SrPtSi3 (I4mm): theory against experiment

Lattice constant c. Measurements give 9.889 Å (X-ray powder diffraction). Calculations give 9.885 Å with DFT (r2SCAN) and 9.825 Å with DFT (PBEsol).

Debye temperature. Measurements give 343 K (polycrystal, calorimetric, low-temperature heat capacity). Calculations give 389 K with hybrid DFT (HSE06), 370.2 K with DFT (r2SCAN), 364.8 K with DFT (PBEsol), 339.2 K with PET-OMAD-S (machine-learned potential) and 343.2 K with PET-OMat-S (machine-learned potential).

Lattice constant a. Experiment gives 4.313 Å (X-ray powder diffraction). Calculations give 4.299 Å with DFT (PBEsol) and 4.324 Å with DFT (r2SCAN).